Compound  Symmetry  Functional  G-modulus [GPa]  Young's modulus [GPa]  Poisson's ratio ν  Theoretical density [g cm⁻³]  Hydrostatic bulk modulus [GPa]  Ranganathan–Ostoja-Starzewski anisotropy index  measured
hexagonal indium manganite  P63/mmc  r2SCAN+U  69.9  187  0.33  6.22  189  0.68  -
tetragonal Ni3PdSi4Y2  P-4m2  r2SCAN  72.5  187  0.29  6.26  148  0.39  -
orthorhombic Ca2LaZn2  Cmcm  r2SCAN  17.6  44.3  0.26  4.07  30.7  0.34  -
MnGa2Se4  I-4  r2SCAN  21.4  54.2  0.27  4.81  38.8  0.96  bulk modulus = 44 GPa (low-pressure tetragonal phase, high-pressure X-ray diffraction)
LuMo6Se8  R-3  r2SCAN  37.4  97.5  0.30  7.52  77.7  1.6  -
cubic Cu4MgY  F-43m  r2SCAN  49.2  127  0.29  6.62  103  0.16  -
hexagonal ordered BaZnSn0.5Ge0.5  P-6m2  r2SCAN  29.0  70.7  0.22  5.56  41.6  0.11  -
cubic CoSbSe  P213  r2SCAN  84.7  202  0.19  7.96  110  0.12  CoSbSe (marcasite type, Pnnm): density = 7.68 g/cm³ (298 K, X-ray density)
cubic PrTl3  Pm-3m  r2SCAN  21.0  55.6  0.32  11.2  52.3  0.12  -
Sc3Ru2Ir  P-3m1  r2SCAN  70.5  185  0.31  8.97  162  0.24  -
monoclinic Hf2MnSi2  C2/m  r2SCAN  95.8  234  0.22  9.64  139  0.38  -
hexagonal CHfSnTi  P63mc  r2SCAN  96.3  236  0.23  9.19  145  0.00  -
Hf2Nb2Zn  I4/mmm  r2SCAN  49.5  132  0.33  10.8  131  0.08  -
tetragonal BiNbZr  I4/mmm  r2SCAN  30.1  82.7  0.38  9.68  109  7.9  -
orthorhombic Ca3Cu2Ge3  Cmcm  r2SCAN  44.2  108  0.22  4.74  64.2  0.08  -
monoclinic CrF5Mo  P21/c  r2SCAN+U  18.4  47.7  0.29  3.92  31.0  4.3  -